First-principles data

GeSb2Se2Te2 (No. 44)
functional: PW91
computed band gap: 0.00 eV

ordered Sc0.25Ga0.25Al0.5N (No. 111)
functional: PBEsol
volume: 11.6 Å³ per atom

ordered AlSb0.25P0.75 (No. 215), +2% strain applied along the [001] axis
functional: PBEsol
remark: without LO-TO splitting
top optical phonon: 402 cm⁻¹

Mn3Co3Ga2 (No. 115)
functional: PET-OMat-S (machine-learned potential)
bulk modulus: 120 GPa

Co2NiCu (No. 187)
functional: EAM (force field)
shear modulus (Hill average): 65.94 GPa
Young's modulus (Hill average): 173.6 GPa
elastic constant C11: 262.8 GPa
elastic constant C12: 135.2 GPa
elastic constant C13: 85.30 GPa
elastic constant C33: 282.8 GPa

RhCu (No. 187), (0001) in-plane biaxial strain of -1%
functional: PBEsol
remark: doubtful
largest spin moment on one atom: 0.000 μB

SnGe11 (P3m1)
functional: PET-MAD-S 1.6 (machine-learned potential)
remark: without LO-TO splitting
top optical phonon: 284 cm⁻¹

InSe, free-standing 2D crystal
functional: HSE06@PBE
ionization potential: 6.39 eV

Ho3Ni6Ge2 (No. 229)
functional: PBE
volume: 15.6 Å³ per atom

CdSnS2 (No. 99)
functional: rev-vdW-DF2
lattice constant a: 5.032 Å
lattice constant c: 3.862 Å
density: 5.014 g/cm³
mean distance to the nearest neighbour: 2.644 Å

HfMoCN (No. 160)
functional: PBE
energy of formation: -0.74 eV per atom

Nowotny–Juza LiZnN, (110) in-plane biaxial strain of +0.8%
functional: CHGNet 0.3.0 (machine-learned potential)
volume: 10.0 Å³ per atom
expt.: unstrained LiZnN (F-43m): volume 9.67 Å³/atom (diffraction)

MgCd5Se3Te3 (No. 156)
functional: PBEsol
energy of formation: -0.53 eV per atom

chalcopyrite ZnSnP2 (I-42d)
functional: r2SCAN
bulk modulus: 74 GPa
expt.: bulk modulus 69.4 GPa (chalcopyrite, 298 K)

PtLiAu2 (No. 10)
functional: MACE-MPA-0 (machine-learned potential)
bulk modulus: 114 GPa

h-BN (No. 194), (0001) in-plane biaxial strain of -2%
functional: GFN1-xTB (tight binding)
energy relative to the unstrained cell: 26.39 meV/atom
mean in-plane stress, positive in tension: -24.09 GPa